First-principles data

| compound | space group | method | remark | E_form [eV atom⁻¹] | experiment |
|---|---|---|---|---|---|
| Au5Cr2Si | #55 | MS0 | not the ground state; doubtful: it includes the strain energy of another functional's geometry | 0.02 | - |
| BiAu2TlCl6 | #148 | DFT (r2SCAN) | - | -0.69 | - |
| KCuGaF6 | C2 | DFT (r2SCAN) | - | -2.61 | - |
| PdMg2Sr | #63 | DFT (LDA) | doubtful: it includes the strain energy of another functional's geometry | -0.45 | - |
| Nb2LaKO6 | #121 | DFT (LDA) | - | -3.15 | - |
| CoPtMnGe | #216 | RPA@PBEsol | doubtful: it includes the strain energy of another functional's geometry | -0.28 | - |
| IrNi3Co4 | #10 | SCAN+rVV10 | doubtful: it includes the strain energy of another functional's geometry | -0.01 | - |
| GaMn6ZrGe5 | #187 | SevenNet-0 (machine-learned potential) | - | -0.33 | - |
| Al6Ba4O12S | #217 | DFT (r2SCAN) | - | -3.30 | - |
| SnSe2 | #166 | MS-PBEl | doubtful: it includes the strain energy of another functional's geometry | -0.31 | SnSe2 (P-3m1): formation enthalpy = -0.43 eV/atom (298 K, thermochemical tables) |
| Ti2Ru7 | Fmmm | SevenNet-l3i5 (machine-learned potential) | - | -0.11 | - |
| Ti3Hf3Y4O18 | #8 | DFT (PBEsol) | - | -3.42 | - |
| Ga2Co2Ca | #139 | LAK | doubtful: it includes the strain energy of another functional's geometry | -0.04 | - |
| IrLi2AgH6 | #164 | hybrid DFT (HSE06) | - | -0.36 | - |
| Cu3TeF8 | #21 | DFT (PBEsol) | - | -1.44 | - |
| ZnMgPb2Se4 | #6 | DFT (r2SCAN) | - | -0.81 | - |
| Sc2Sb2Se3Te3 | Pm | DFT (PBEsol) | doubtful: the cells may differ in a second way, such as a distortion that only some of them made, so their differences needn't come from the stated change | -0.44 | - |
| Pb2Mn2Ba | #139 | hybrid DFT (HSE06) | doubtful: it includes the strain energy of another functional's geometry | -0.26 | - |
| RuCaAs | #129 | r2SCAN+D3(BJ) | - | -0.77 | - |
| PdAu3In6 | P3m1 | DFT (PBEsol) | - | -0.29 | - |
| AlGa2B2P5 | #160 | PET-MAD-S 1.6 (machine-learned potential) | - | -0.32 | - |
| ErNaTe2 | #166 | DFT (r2SCAN) | - | -1.63 | - |
| AlReV2 | #131 | DFT (LDA) | - | -0.32 | - |
| BiAuMg | #194 | DFT (PBEsol) | - | -0.14 | - |
| GaNi2Ca | #194 | DFT (r2SCAN) | - | -0.38 | - |
| Nb5MoMn4 | P4/mmm | PET-OMat-S (machine-learned potential) | - | -0.11 | - |
| B2AsSb | Aem2 | MACE-MPA-0 (machine-learned potential) | - | 0.23 | - |
| Al2Co | #139 | RPA@r2SCAN | - | -0.36 | - |
| AlPtZr | #189 | hybrid DFT (HSE06) | - | -1.22 | - |
| Sn2Ni2TaY | #160 | DFT (r2SCAN) | - | -0.53 | - |
| Ru3YbB2 | #191 | TPSS | - | -0.32 | - |
| Ni2CuAl5 | Imm2 | SevenNet-l3i5 (machine-learned potential) | - | -0.31 | - |